First-principles data

crystal; symmetry; experiment; functional; remark; bulk over shear modulus; longitudinal sound speed [km/s]; transverse sound speed [km/s]; mean sound speed [km/s]; Debye temperature [K]; minimum lattice thermal conductivity [W/(m K)]
La2ZnAl7; P4mm; -; r²SCAN; metallic, and in good metals electrons carry most of the heat; 1.94; 5.44; 3.01; 3.35; 363; 0.84
Y2PdGe; P21/m; -; r²SCAN; metallic, and in good metals electrons carry most of the heat; 1.97; 4.75; 2.61; 2.91; 305; 0.69
TaPt2Cu; Pmmn; -; r²SCAN; metallic, and in good metals electrons carry most of the heat; 2.74; 4.61; 2.29; 2.57; 311; 0.85
Sr4(CN2)N2; Pnma; -; r²SCAN; -; 2.45; 4.37; 2.25; 2.52; 282; 0.70
Sn3Te2Se; Immm; -; r2SCAN+rVV10; -; 1.57; 3.77; 2.21; 2.45; 235; 0.47
Sc8CP3Se3; R-3m; -; r²SCAN; metallic, and in good metals electrons carry most of the heat; 1.42; 6.48; 3.91; 4.32; 474; 1.1
DyMn6Sn6; P6/mmm; -; r²SCAN; metallic, and in good metals electrons carry most of the heat; 1.31; 4.05; 2.49; 2.75; 306; 0.70
BaMg3Au; P21/m; -; r²SCAN; metallic, and in good metals electrons carry most of the heat; 2.75; 3.16; 1.56; 1.75; 174; 0.39
MgFeRuP2; I-4m2; -; r²SCAN; metallic, and in good metals electrons carry most of the heat; 2.07; 6.41; 3.47; 3.88; 480; 1.3
Y4PSe3; I4/mmm; -; r²SCAN; metallic, and in good metals electrons carry most of the heat; 1.77; 5.19; 2.94; 3.27; 339; 0.75
Y4MgAg2Zn; R-3m; -; r²SCAN; metallic, and in good metals electrons carry most of the heat; 2.55; 4.07; 2.07; 2.32; 238; 0.54
La2Hf2O7 (lanthanum hafnate); Cmc21; -; r²SCAN; -; 1.90; 5.04; 2.81; 3.13; 381; 0.99
Ti3W2MoB4; Amm2; -; r²SCAN; metallic, and in good metals electrons carry most of the heat; 1.31; 7.50; 4.62; 5.09; 676; 1.8
CrNb2Se6; P-1; -; r2SCAN+rVV10; metallic, and in good metals electrons carry most of the heat; 1.75; 3.20; 1.82; 2.03; 213; 0.47
SnSb (tin antimonide); I4mm; SnSb (rhombohedral, incommensurately modulated superlattice, R-3m): Debye temperature = 208 K (calorimetric, specific heat); r2SCAN+rVV10; metallic, and in good metals electrons carry most of the heat; 1.76; 3.61; 2.06; 2.29; 220; 0.45
Ba8Bi4O3; I4/mmm; -; r2SCAN+rVV10; metallic, and in good metals electrons carry most of the heat; 2.23; 2.96; 1.57; 1.75; 160; 0.32
Y8IrIn3; P63mc; -; r²SCAN; metallic, and in good metals electrons carry most of the heat; 1.78; 4.01; 2.27; 2.53; 248; 0.52
Na2C2O4N8·3H2O; C2; -; r²SCAN; -; 2.61; 4.39; 2.21; 2.48; 338; 1.0
Ba2SrGe6; Immm; -; r²SCAN; metallic, and in good metals electrons carry most of the heat; 2.05; 3.53; 1.92; 2.14; 204; 0.42
Sc5Sb3N; P63/mcm; -; r²SCAN; metallic, and in good metals electrons carry most of the heat; 1.71; 5.26; 3.01; 3.34; 367; 0.85
BaCr2O7 (barium dichromate); C2/c; -; r²SCAN; -; 1.96; 3.64; 2.01; 2.24; 264; 0.67
LaFeAl4; Pmma; -; r²SCAN; metallic, and in good metals electrons carry most of the heat; 1.37; 5.91; 3.59; 3.97; 447; 1.0
Cs2Cu2Sb2Se5; P-1; -; r2SCAN+rVV10; -; 2.11; 2.67; 1.44; 1.61; 154; 0.32
CrRh5Ga4; Pmmm; -; r²SCAN; metallic, and in good metals electrons carry most of the heat; 2.47; 5.49; 2.81; 3.15; 393; 1.1